Calculated properties

Task: estimate the PET-OMat-S (machine-learned potential) result for the (010) surface of Pt2GeSi [P21/m] (3.6 Å film).
Answer: surface formation energy 0.81 J m⁻²

Task: estimate the MACE-MPA-0 (machine-learned potential) result for CaCdC2O6 [P21/c].
Answer: bulk elastic modulus 75 GPa

Q: What does HSE06@PBE give for a 2D sheet of Sn2SSe [Pmc21, no. 26] (1 monolayer)?
A: The CBM depth below vacuum is 3.07 eV.

Task: estimate the r2SCAN+SOC result for a (110) film of WMo2 (about 9 Å thick).
Answer: DOS within ~0.2 eV of EF 0.780 states/eV per atom

Task: estimate the PBEsol result for the (0001) face of C40 vanadium disilicide [P6422, no. 181] (10.5-Å-thick slab).
Answer: DOS within ~0.2 eV of EF 0.663 states/eV per atom, spin polarization near the Fermi level -6.42 % and highest spin magnetic moment among all atomic sites 0.877 μB

Task: estimate the PBEsol result for the (001) face of B1 zirconium mononitride (20.5-Å-thick slab).
Answer: DOS within ~0.2 eV of EF 0.345 states/eV per atom

Task: estimate the PBE result for the (101) face of AlZn2Ni3 [P4/mmm, no. 123] (5.3-Å-thick slab).
Answer: average nearest-neighbor distance 2.414 Å, height difference between the highest and lowest nuclei in the film 4.484 Å and minimum interatomic distance 2.374 Å

Task: estimate the PBEsol result for the (010) surface of SnSiGe2 [Fmm2] (14.8 Å film, hydrogen-capped).
Answer: valence band maximum below the vacuum level 4.33 eV

Q: What does PBE give for Al at the Si position in NiMoSi [F-43m, no. 216] (1 out of 8)?
A: The DOS within ~0.4 eV of EF is 1.007 states/eV per atom, the spin polarization near the Fermi level is 23.74 %, the net μ_spin per cell is 12.03 μB and the highest spin magnetic moment among all atomic sites is 1.092 μB.

Task: estimate the rSCAN result for the (11-20) face of alpha-lithium aluminum oxide [R-3m, no. 166] (5.6-Å-thick slab).
Answer: theoretical E_gap 4.10 eV

Task: estimate the PET-MAD-S 1.6 (machine-learned potential) result for the (010) face of Nb2AsP [Imm2, no. 44] (6.8-Å-thick slab).
Answer: surface formation energy 2.50 J m⁻²

Q: What does r2SCAN give for the (110) surface of W2GeSi3 [P4mm] (6.9 Å film) (remark: doubtful: it includes the strain energy of another functional's geometry)?
A: The surface formation energy is 2.24 J m⁻².

Q: What does r2SCAN give for the (001) surface of HfPtSi [Pnma] (11.3 Å film) (remark: doubtful: it includes the strain energy of another functional's geometry)?
A: The surface formation energy is 2.47 J m⁻².

Q: What does PBEsol give for beta-SrSi2 [I41/amd]?
A: The DOS within ~0.2 eV of EF is 0.273 states/eV per atom.

Q: What does PBEsol give for the (001) surface of γ-SnF2 [P41212] (8.2 Å film)?
A: The average nearest-neighbor distance is 2.074 Å, the height difference between the highest and lowest nuclei in the film is 7.013 Å and the minimum interatomic distance is 2.071 Å.

Task: estimate the PBE result for Mo3WN4 [P-6m2, no. 187].
Answer: DOS within ~0.4 eV of EF 0.381 states/eV per atom

Task: estimate the r2SCAN result for Al4Li5 [P-3m1, no. 164].
Answer: DOS within ~0.2 eV of EF 0.137 states/eV per atom

Task: estimate the PET-MAD-S 1.6 (machine-learned potential) result for Zn at the Al position (next to 4 N) in Al2Ga4N5P [P3m1, no. 156] (1 out of 8).
Answer: energy of substitution 2.89 eV

Q: What does revTPSS give for the (010) face of gamma-yttrium pyrosilicate [P21/c, no. 14] (16.2-Å-thick slab) (remark: doubtful: it includes the strain energy of another functional's geometry)?
A: The surface formation energy is 1.05 J m⁻².

Q: What does HSE06@PBE give for a 2D sheet of MoWSe4 [Pmmn, no. 59] (1 monolayer)?
A: The theoretical E_gap is 2.01 eV.
Experimentally, Mo0.5W0.5Se2 (monolayer, P63/mmc) has an optical gap of 1.65 eV (monolayer, 12 K, photoluminescence).

Task: estimate the PBEsol result for the (100) surface of BaZrO3 [I4/mcm] (11.9 Å film).
Answer: valence band maximum below the vacuum level 5.98 eV

Task: estimate the PBE result for the (100) face of Al4CuIr [I422, no. 97] (9.1-Å-thick slab).
Answer: average nearest-neighbor distance 2.491 Å, height difference between the highest and lowest nuclei in the film 7.946 Å and minimum interatomic distance 2.450 Å

Task: estimate the MACE-MPA-0 (machine-learned potential) result for the (11-20) face of CuCdS2 [P3m1, no. 156] (3.8-Å-thick slab).
Answer: surface formation energy 0.17 J m⁻²

Task: estimate the PBE0 result for neighborite (sodium magnesium fluoride).
Answer: theoretical largest spacing between adjacent energy levels near the Fermi level 10.13 eV and theoretical energy gap between occupied and unoccupied states 10.13 eV

Task: estimate the PBE result for A-type europia [P-3m1, no. 164].
Answer: net magnetic moment μ 2.40 μB per atom

Task: estimate the PBEsol result for the (11-20) face of LiSbTe2 [P-3m1, no. 164] (6.4-Å-thick slab).
Answer: average nearest-neighbor distance 2.879 Å, height difference between the highest and lowest nuclei in the film 4.088 Å and minimum interatomic distance 2.799 Å

Task: estimate the PBE result for Sb at the Zr position in HZO [C2/m, no. 12] (with 25% antimony).
Answer: net μ_spin per cell 1 μB and highest spin magnetic moment among all atomic sites 0.149 μB

Task: estimate the PBEsol result for a neutral missing Ta atom in RuTaN [P4/nmm, no. 129] (supercell size: 24 atoms).
Answer: DOS within ~0.4 eV of EF 0.671 states/eV per atom

Q: What does LDA give for the (110) face of Ga2RuLi [Fm-3m, no. 225] (10.7-Å-thick slab)?
A: The DOS within ~0.2 eV of EF is 0.455 states/eV per atom.

Task: estimate the SevenNet-l3i5 (machine-learned potential) result for SiTeS [I212121, no. 24].
Answer: cell volume per atom 29.4 A^3/atom

Task: estimate the PBE result for Cd3Pd [Pm-3m, no. 221].
Answer: DOS within ~0.4 eV of EF 0.320 states/eV per atom

Task: estimate the PBE+D3(BJ) result for copper(II) telluride [Fm-3m, no. 225].
Answer: DOS within ~0.2 eV of EF 0.504 states/eV per atom and average Fermi velocity 9.572 10⁵ m/s